Computed values

triclinic Nb7Zr8ScC16 (space group No. 2); r2SCAN; density: 6.91 g/cm3; energy relative to the most stable decomposition products: 2 meV atom⁻¹; crystal binding energy relative to isolated atoms: 7.62 eV per atom; DOS(E_F): 0.26 per eV per atom
α-Ti, (0001)-oriented surface; r2SCAN; ΔE_ads of undissociated NH3 at the r²SCAN level: -1.00 eV
YSb3Te6 (space group R3m), neutral Sb vacancy; r²SCAN+rVV10; change in net magnetic moment per vacancy: 0.00 μ_B
triclinic ZrCu2Cl6 (space group No. 1), (010)-oriented surface; r²SCAN+D4; surface energy σ: 0.13 J m⁻²
cubic SnInCu4 (space group No. 216), (111)-oriented surface; r2SCAN; surface energy σ: 0.85 J m⁻²
triclinic ReCd15Hg16O16Se16 (space group No. 1); r2SCAN; shear modulus μ: 12 GPa; elastic modulus (E): 32 GPa
monoclinic HgAg2GeSe2S2 (space group No. 5); HSE06; theoretical E_g (direct): 1.08 eV; theoretical E_gap with SO coupling: 1.04 eV
columbite Nb2MnO6; r²SCAN+rVV10; shear modulus μ: 67 GPa; elastic modulus (E): 175 GPa
rhombohedral CoCa4O6 (space group No. 167), (11-20)-oriented surface, on: anion; r²SCAN+U; anion-site adsorption energy of CH3: -0.47 eV
Fe3IrSi4 (space group R3); r2SCAN; ΔE for the lowest-energy site swap of two unlike atoms: -0.10 eV
orthorhombic CuHfGe (space group No. 62), (001)-oriented surface, sites: 1; RPA, on RPBE's structures; RPA adsorption energy of O: -2.59 eV
wolframite-type MoMnO4 (space group No. 13), (010)-oriented surface; r2SCAN; ionization energy: 5.52 eV
rhombohedral WMnMg2O6 (space group No. 146), neutral O vacancy, μ_O at the O-rich limit; r2SCAN; ΔE_f: 5.88 eV
rhombohedral Ga3Co6Mn6Ge (space group No. 166); r2SCAN (remark: the magnetic order is undecided); largest site-resolved magnetic moment: 3.35 μ_B; saturation magnetic polarisation J_s: 0.72 T; modulus of the electron spin polarization P(E_F): 40 %; magnetic energy difference ΔE = E_other − E_FM (lowest-energy other order): -86 meV per magnetic atom
orthorhombic YSi3 (space group No. 63); r2SCAN; shear modulus μ: 65 GPa; elastic modulus (E): 158 GPa
tetragonal Rh2PrSi2 (space group No. 139); r2SCAN; E_form: -1.14 eV per atom
tetragonal Zn3MgTe4 (space group No. 121); HSE06; theoretical E_g (direct): 2.39 eV; theoretical E_gap with SO coupling: 2.09 eV [measured: Zn3MgTe4 (alloy, F-43m): band gap 2.4 eV (UV-vis-NIR transmittance)]
tetragonal Sn2TiO6 (space group No. 113); r²SCAN+rVV10; bulk modulus: 220 GPa
monoclinic CdCu2SiSe2S2 (space group No. 5), (100)-oriented surface; r²SCAN+rVV10; semilocal electron affinity χ = E_vac − E_C: 3.83 eV; ionization potential (semilocal DFT): 4.93 eV
Mg2ZnAs2 (space group Ibca); r²SCAN+rVV10; E_form: -0.57 eV per atom
orthorhombic YbCl2 (space group No. 61), (110)-oriented surface; r2SCAN; surface energy σ: 0.51 J m⁻²
SrCa2O3 (space group P-3m1); r2SCAN; E_form: -3.12 eV per atom
tetragonal Ga2Cu2Sr (space group No. 139); r2SCAN; net magnetic moment μ: 0.00 Bohr magnetons per atom
LiGeSbSe3 (space group P21); r²SCAN+rVV10; shear modulus μ: 23 GPa; elastic modulus (E): 54 GPa
alumotantite (TaAlO4); r²SCAN+rVV10; bulk modulus: 266 GPa
GeSe2 (space group Fdd2); HSE06+D3; net magnetic moment μ: 0.00 Bohr magnetons per atom
Rb2TaNiS4 (space group C2/c), neutral Ta vacancy; r²SCAN+rVV10; change in net magnetic moment per vacancy: -1 μ_B
hexagonal PbMg2N (space group No. 194); r2SCAN; net magnetic moment μ: 0.00 Bohr magnetons per atom
orthorhombic InScS3 (space group No. 36), neutral In vacancy; r2SCAN; change in net magnetic moment per vacancy: 1 μ_B
monoclinic PdNa2F5 (space group No. 12); r²SCAN+rVV10; shear modulus μ: 13 GPa; elastic modulus (E): 36 GPa
monoclinic AlFe2 (space group No. 12), (11-2)-oriented surface; r2SCAN; work function: 4.56 eV
BaSrInNbO6 (space group F-43m); HSE06 with spin-orbit coupling where it matters, at 300 K; electron density-of-states effective mass (HSE06): 8.36 mₑ